Computed values

We ran RPBE on the (001) surface of TaWB2 (Amm2) (slab: large) and found that its adsorption energy of atomic oxygen at the GGA-RPBE level is -0.548 eV.
We ran PBEsol on Ti3SiN2 (P6_3/mmc, no. 194) and found that its ΔEf is -1.55 eV atom⁻¹.
When Bi2Sn3Se6 (R-3m, no. 166) is calculated with HSE06, the calculated energy gap is 0.43 eV.
We ran r2SCAN on a neutral Si vacancy in Gd4Si3S12 (P21/c) and found that its net magnetic moment of the vacancy supercell relative to the pristine supercell is 0.00 Bohr magnetons.
When Si7C (P-43m) is calculated with r2SCAN, the calculated density is 2.50 g/cm^3, the energy relative to the most stable decomposition products is 261 meV atom⁻¹, the atomization energy per atom is 4.85 eV atom⁻¹ and the N(EF) is 0.02 per eV per atom.
When Mg3IrO6 (R-3) is calculated with r2SCANh, the ΔEf is -2.05 eV atom⁻¹.
When tetragonal zircon BiVO4 is calculated with r2SCAN+rVV10, the conduction-band effective mass is 1.39 mₑ.
We ran r2SCAN on ordered AcHg0.5Zn0.5 (Fm-3m, no. 225) (remark: the magnetic order is undecided) and found that its highest magnetic moment on any atom is 0.04 Bohr magnetons, its magnetic polarization J is 0.02 T, its magnitude of the spin polarization at the Fermi level is 12 % and its energy gain of the FM state over the most stable alternative spin configuration is 0.0 meV per magnetic atom.
We ran r2SCAN+rVV10 on Hg3Cd8MoTe12 (P1) (remark: the magnetic order is undecided) and found that its net magnetic moment μ is 0.00 μ_B/atom.
When Laves phase U2Fe3Ge (P6_3/mmc, no. 194) is calculated with r2SCAN, the energy cost of the most favourable interchange of two atoms of different species is 0.83 eV.
We ran r2SCAN on Fe5Sn(11-1) surface (C2/m, no. 12) and found that its surface energy per unit area is 1.96 J/m2.
We ran r2SCAN0 on Sr23YZr4O32 (Cmmm, no. 65) and found that its highest magnetic moment on any atom is 0.02 Bohr magnetons and its magnetic polarization J is 0.01 T.
We ran the study of a defect (r2SCAN+rVV10, against HSE06's band edges) on Na on Ge's site in SnGe7Te8 (R3m) and found that its ΔEf of the defect at midgap under optimal growth conditions for its formation is -0.34 eV.
When SrCaYRuO6 (P2_1, no. 4) is calculated with r2SCAN, the B0 is 150 GPa.
When CdAl4Sb4S (R3m) is calculated with HSE06+D3, the calculated direct gap Eg^dir is 1.41 eV, the calculated Eg (with SOC) is 1.19 eV, the calculated density is 4.47 g/cm^3 and the energy relative to the most stable decomposition products is 28 meV atom⁻¹.
When BaY2PdO5 (P4/mbm) is calculated with HSE06, the V/N is 13.8 Å³/atom. When it is measured, the volume is 13.78 Å³/atom (diffraction).
When a single platinum impurity atom in TaNbW (Fmm2, no. 42) is calculated with r2SCAN, the E_sol(Pt) is -1.45 eV, the heat of solution of platinum at its solubility limit is 0.56 eV and the V(cell with one Pt solute) − V(pristine cell) is -3.5 Å^3.
When Mg6SeS5 (C2/m, no. 12) is calculated with r2SCAN+rVV10, the calculated density is 2.99 g/cm^3, the energy relative to the most stable decomposition products is 7 meV atom⁻¹ and the atomization energy per atom is 4.06 eV atom⁻¹.
We ran r2SCAN on paranatrolite (Na2Al2Si3O10·3H2O) and found that its B0 is 50 GPa.
When Zn2Si2SbAs3 (C2, no. 5) (start: r²SCAN) is calculated with G₀W₀@r2SCAN, the minimum over k of Ec(k) − Ev(k) in r2SCAN-based G0W0 is 1.50 eV and the energy of the minimum direct gap above Eg in r²SCAN-based G₀W₀ is 0.00 eV.
We ran r2SCAN on cubic SmH2 and found that its V/N is 12.9 Å³/atom. Experiment gives it a volume of 12.95 Å³/atom (diffraction).
When Sc2Ir5AlB2(110) surface (P4/mbm, no. 127) is calculated with r2SCAN, the workfunction is 4.11 eV.
We ran r2SCAN on ordered Cd0.125Zn0.875O (Cm, no. 8) and found that its B0 is 142 GPa.
We ran r2SCAN on a Vac_Zn⁰ center in NaZnP (P6_3/mmc, no. 194) (Zn-rich chemical potentials) and found that its E_form is 2.36 eV.
When MgAl10O16(11-20) surface (R3m, no. 160) is calculated with r2SCAN+rVV10, the surface energy per unit area is 2.23 J/m2.
When ZrTiAs (I4/mmm) is calculated with r2SCAN+rVV10, the net magnetic moment μ is 0.00 μ_B/atom.
We ran r2SCAN on ZnAlAsSe (R3m, no. 160) and found that its ΔEf is -0.74 eV atom⁻¹.
We ran r2SCAN on Pr4CuS3 (I4/mmm, no. 139) and found that its calculated density is 6.00 g/cm^3, its energy relative to the most stable decomposition products is 17 meV atom⁻¹ and its N(EF) is 0.65 per eV per atom.
When Zn2Ge2SbAs3 (C2, no. 5) is calculated with HSE06, the calculated energy gap is 0.83 eV.
We ran r2SCAN on DyTl3(211) surface (Pm-3m, no. 221) and found that its surface energy per unit area is 0.67 J/m2.
We ran derived from a search for surface states (r2SCAN) on GaAlAsP (I2_12_12_1, no. 24) (remark: may differ on a face or cut of like energy) and found that its surface band gap as a percentage of the bulk gap at the semi-local level is 77 %.
When NiGeO3(10-14) surface (R-3, no. 148) is calculated with r2SCAN+U+rVV10, the surface energy per unit area is 1.58 J/m2.